{"formula": "AlGaP2", "sg": "P3m1", "xc": "GFN1-xTB (tight binding)", "volume [Å³ per atom]": 21.9}
{"formula": "AlTaO4", "sg": "Cmc21", "xc": "SevenNet-0 (machine-learned potential)", "volume [Å³ per atom]": 12.2, "lab value": "AlTaO4 (C2/m): volume = 11.73 Å³/atom (diffraction)"}
{"formula": "In3P2As", "sg": "Imm2", "xc": "PBE", "volume [Å³ per atom]": 27.7}
{"formula": "VCoP2O8", "sg": "P21/m", "xc": "PBE+U", "volume [Å³ per atom]": 12.0}
{"formula": "Ge2SnC3", "sg": "P3m1", "xc": "rev-vdW-DF2", "volume [Å³ per atom]": 13.8}
{"formula": "HfTi5N6", "sg": "P-6m2", "xc": "PBE", "volume [Å³ per atom]": 10.0}
{"formula": "Cu3Au-type AuAg3", "xc": "LDA", "volume [Å³ per atom]": 16.3}
{"formula": "VCoSi", "sg": "P-62m", "xc": "PET-OMat-S (machine-learned potential)", "volume [Å³ per atom]": 12.1, "lab value": "VCoSi (Pnma): volume = 12.23 Å³/atom (293 K, diffraction)"}
{"formula": "Ni4GeSi", "sg": "P-6m2", "case": "at 6 GPa", "xc": "PET-OMat-S (machine-learned potential)", "volume [Å³ per atom]": 11.1}
{"formula": "Zr2PbBaO6", "sg": "P4/mmm", "xc": "PET-OMat-S (machine-learned potential)", "volume [Å³ per atom]": 14.9}
{"formula": "PbGeSi14", "sg": "P-42m", "case": "-0.8% uniaxial strain along [001]", "xc": "PBE", "volume [Å³ per atom]": 21.6}
{"formula": "BiLi2SbO6", "sg": "P4/m", "xc": "PET-OMat-S (machine-learned potential)", "volume [Å³ per atom]": 12.5}
{"formula": "AlGaIn2Se6", "sg": "P-6m2", "xc": "PBE", "volume [Å³ per atom]": 25.4}
{"formula": "rock-salt SrSe", "xc": "LDA", "volume [Å³ per atom]": 28.9, "lab value": "volume = 30.23 Å³/atom (diffraction)"}
{"formula": "α-PbF2", "case": "+1% biaxial strain in the (010) plane", "xc": "r2SCAN", "volume [Å³ per atom]": 16.2, "lab value": "unstrained PbF2 (Pnma): volume = 15.91 Å³/atom (diffraction)"}
{"formula": "MoSnO5", "sg": "Amm2", "case": "at 5 GPa", "xc": "LDA", "volume [Å³ per atom]": 13.2}